HSE06@PBE run on tetragonal zirconium dioxide, (001) plane strained biaxially by +2.4% finished: computed smallest valence-to-conduction band gap at the same k-point = 5.695 eV [measured: ZrO2 (tetragonal, P42/nmc): smallest direct gap = 5.87 eV (film, nanostructure, 5 nm layers in Al2O3 nanolaminate, Al2O3 absorption subtracted, optical transmission and reflection)]
HSE06@PBE run on rorisite (CaFCl) (space group P4/nmm) finished: computed smallest valence-to-conduction band gap at the same k-point = 7.398 eV
PBE0 run on ordered Ti₀.₅Hf₀.₅O₂ (space group Cmmm) finished: computed smallest valence-to-conduction band gap at the same k-point = 4.539 eV
DFT (PBEsol) run on TaVNb2O10 (space group Cm), at 2.5 GPa finished: computed smallest valence-to-conduction band gap at the same k-point = 1.072 eV
PBE0 run on ordered Ga₀.₅Al₀.₅As₀.₅Sb₀.₅ (space group P3m1) finished: computed smallest valence-to-conduction band gap at the same k-point = 1.322 eV
RPBE run on Ge₅Si (space group P3m1), (0001) plane strained biaxially by +1% (remark: doubtful: the gap is so narrow that the bands may be crossed or inverted) finished: computed smallest valence-to-conduction band gap at the same k-point = 0.133 eV
HSE06@PBE run on PbSrHf₂O₆ (space group P4/mmm), cell parameters taken from BaSrHf₂O₆ finished: computed smallest valence-to-conduction band gap at the same k-point = 4.634 eV
HSE06@PBE run on SnGe5N8 (space group F-43m), -0.8% uniaxial strain along [001] finished: computed smallest valence-to-conduction band gap at the same k-point = 2.607 eV
PBE0@PBE run on ordered CdSn₀.₅Si₀.₅O₃ (space group R3) finished: computed smallest valence-to-conduction band gap at the same k-point = 4.034 eV
GW (G0W0@PBE) run on M'-yttrium tantalate (space group P2/c) finished: computed smallest valence-to-conduction band gap at the same k-point = 6.207 eV [measured: YTaO4 (C2/c): band gap = 5.0 eV (transmittance)]
HSE06@PBE run on ordered LiGa₀.₅Al₀.₅O₂ (space group C2/m) finished: computed smallest valence-to-conduction band gap at the same k-point = 6.820 eV
DFT-LDA run on potassium hexafluoroarsenate (space group R-3) finished: computed smallest valence-to-conduction band gap at the same k-point = 5.340 eV
BLYP run on thallium bismuth sulfide (space group R-3m), pressure: 0.5 GPa finished: computed smallest valence-to-conduction band gap at the same k-point = 0.615 eV [measured: TlBiS2 (R-3m) at ambient pressure: band gap = 0.4 eV]
PBE0@PBE run on strontium hydride (space group Pnma), cell parameters taken from CaH₂ finished: computed smallest valence-to-conduction band gap at the same k-point = 5.730 eV
RPBE run on SnSb₂Se₂Te₂, nanosheet, uniaxial strain of +3.2% parallel to the shortest primitive vector, no Poisson relaxation (remark: doubtful: the gap is so narrow that the bands may be crossed or inverted) finished: computed smallest valence-to-conduction band gap at the same k-point = 0.378 eV
mBJ run on In₂Ga₃AlSb₆ (space group Cm) finished: computed smallest valence-to-conduction band gap at the same k-point = 0.626 eV
HSE06@PBE run on Ca4CSeI2 (space group C2/m), on the lattice of Ca4CTeI2 finished: computed smallest valence-to-conduction band gap at the same k-point = 1.860 eV
DFT (PBEsol) run on Cs4P3Br3 (space group Cm) finished: computed smallest valence-to-conduction band gap at the same k-point = 2.078 eV
hybrid DFT (HSE06) run on mercurous bromide (space group I4/mmm) finished: computed smallest valence-to-conduction band gap at the same k-point = 3.387 eV
DFT (PBE) run on BaPb₂Ti₃O₉ (space group Cmmm) finished: computed smallest valence-to-conduction band gap at the same k-point = 1.828 eV
GW (G0W0@PBE) run on ordered In₀.₅Al₁.₅BN₃ (space group P3m1) finished: computed smallest valence-to-conduction band gap at the same k-point = 1.977 eV
GLLB-SC run on HfZr₂O₆ (space group P-3m1), pressure: 8 GPa finished: computed smallest valence-to-conduction band gap at the same k-point = 6.456 eV
HSE06@PBE run on ordered WS₁.₅Te₀.₅ (space group P3m1) finished: computed smallest valence-to-conduction band gap at the same k-point = 1.637 eV
HSE06@PBE run on In3AlO6 (space group R3), +1.6% biaxial strain in the (0001) plane finished: computed smallest valence-to-conduction band gap at the same k-point = 3.466 eV
GW (G0W0@PBE) run on zinc oxide (space group F-43m) finished: computed smallest valence-to-conduction band gap at the same k-point = 1.724 eV [measured: band gap = 3.27 eV (zinc blende)]
HSE06@PBE run on antifluorite Mg2Ge (space group Fm-3m), at 0.5 GPa finished: computed smallest valence-to-conduction band gap at the same k-point = 1.788 eV [measured: Mg2Ge (antifluorite, Fm-3m) at ambient pressure: smallest direct gap = 1.64 eV (E0 transition at k = 0, tentative assignment, electroreflectance)]
LAK run on Pb₄SnS₃Se₂ (space group I4mm), uniaxially strained by +1% along [100] finished: computed smallest valence-to-conduction band gap at the same k-point = 0.381 eV
DFT (r2SCAN) run on HfZrTiSiO8 (space group P2) finished: computed smallest valence-to-conduction band gap at the same k-point = 3.090 eV
HSE03 run on In2AlP2As (space group P3m1) finished: computed smallest valence-to-conduction band gap at the same k-point = 1.247 eV
PBE+D3(BJ) run on beta-quartz silica finished: computed smallest valence-to-conduction band gap at the same k-point = 5.801 eV [measured: SiO2 (P42/mnm): optical gap = 8.75 eV (single crystal, 290 K, optical absorption threshold)]
DFT (PBE) run on ordered In₀.₆Al₀.₄P (space group R3m), (0001) plane strained biaxially by -1.2% finished: computed smallest valence-to-conduction band gap at the same k-point = 1.198 eV [measured: In0.6Al0.4P (alloy, P63mc): band gap = 2.23 eV (nanostructure, 300 K, photoluminescence)]
DFT (r2SCAN) run on VCuO₄ (space group Imma), uniaxially strained by +1% along [001] finished: computed smallest valence-to-conduction band gap at the same k-point = 0.811 eV